First-principles data

According to r2SCAN meta-GGA, TiMnCu4In2 intermetallic in P4/mmm, #123 has an average volume per atom of 14.8 Å3/atom. As measured, C10H11ClO2 (P-1) has a volume of 10.12 Å³/atom (296 K, diffraction). According to r²SCAN+rVV10, C10H11ClO2 in P-1, #2 has an average volume per atom of 9.2 Å3/atom. According to r2SCAN meta-GGA, Ti2Ge3Si in C2221 has an average volume per atom of 15.3 Å3/atom. At the r²SCAN+U level, calcium gallium molybdenum oxide (CaGa2MoO6) in C2/c, #15 shows an average volume per atom of 12.4 Å3/atom.